First-principles data

When SrCa6Pd3O12 in P1 is calculated with r2SCAN, the shear modulus is 57 GPa and the Young's modulus is 147 GPa.
We ran Boltzmann equation in r²SCAN+U on orthorhombic potassium ferrate(V) (K3FeO4) in P212121, orthorhombic (temperature: 300) and found that its mean relative phonon linewidth at room temperature (BTE, r2SCAN+U) is 19 %.
When rock-salt barium selenide in Fm-3m, cubic (wavelength: 355, thickness: 2000, diameter: 80, bias: 5, gap: HSE06, bands: semilocal, shift: 0.61) is calculated with HSE06, with r²SCAN's spin-orbit correction and a shift set by hand (remark: with an input set by hand), the theoretical photodiode E_g is 3.28 eV.
We ran r²SCANh on In2TiMoO8 in P2 and found that its theoretical bandgap is 3.40 eV.
When Si2AsP in R3m is calculated with r²SCAN+rVV10, the shear modulus is 30 GPa and the Young's modulus is 72 GPa.
We ran r²SCAN+rVV10 on the monoclinic Na2InAlGe4 (010) surface in Cc, monoclinic and found that its surface energy per unit area is 0.84 J/m2.
We ran r2SCAN on Cd7ZnTe8 in F-43m and found that its ε_∞ (r2SCAN) is 7.56.
When Zr8N9 in P-31m is calculated with r2SCAN, the mass density is 6.64 g/cm^3, the E_compound − E_competing phases is 10 meV per atom, the cohesion energy is 7.09 eV atom⁻¹ and the N(E_F) is 0.24 per eV per atom.
We ran r2SCAN on the monoclinic Pt2SnO6 (101) surface in P2/m, monoclinic and found that its surface energy per unit area is 0.42 J/m2.
When orthorhombic LiAg2SbS4 in Pmn21, orthorhombic is calculated with r2SCAN, the bulk modulus B is 40 GPa.
When 4H-Si in P63/mmc is calculated with r²SCAN, quasi-harmonic to first order, the direction-averaged linear expansion coefficient α_L(300 K) computed with the r2SCAN functional is 2.8 10⁻⁶/K, the average linear thermal expansion coefficient from 300 to 1000 K calculated with r2SCAN is 3.9 10⁻⁶/K, the Grüneisen γ (300 K, r²SCAN) is 0.50, the r2SCAN thermal pressure coefficient at room temperature is 0.81 MPa/K, the linear thermal expansion coefficient along the a axis at room temperature (r2SCAN) is 2.8 10⁻⁶/K and the r2SCAN b-axis CTE at room temperature is 2.8 10⁻⁶/K. In experiments on Si (Fd-3m), the linear thermal expansion coefficient is 2.6 10⁻⁶/K (300 K) and the Grüneisen parameter is 0.466 (295 K, from compiled thermal expansion).
When Zn3MnO4 in Pmn21 is calculated with r²SCAN+U, the mass density is 5.35 g/cm^3 and the E_compound − E_competing phases is 12 meV per atom.
When monoclinic Hg2PoTe in P2/m, monoclinic is calculated with r²SCAN+rVV10, the volume is 34.3 Å3/atom.
We ran HSEsol on monoclinic MgAl2HfN4 in Pc, monoclinic and found that its theoretical minimum direct band gap is 5.29 eV, its mass density is 5.51 g/cm^3 and its E_compound − E_competing phases is 128 meV per atom.
We ran r2SCAN on cubic lithia (Li2O) in Fm-3m, cubic and found that its electronic contribution to the dielectric constant is 2.74, its wavenumber of the softest optical phonon is 453 cm^-1, its max. Gamma-point phonon frequency (incl. LO/TO splitting) is 728 cm^-1 and its inverse effective dielectric constant (1/ε_∞ − 1/ε_0) is 0.224. In the lab, it shows an electronic permittivity of 2.68 (infrared reflectivity).
When orthorhombic AlSbTeS2 in Cmc21, orthorhombic is calculated with optB88-vdW, the mass density is 4.04 g/cm^3 and the E_compound − E_competing phases is 145 meV per atom.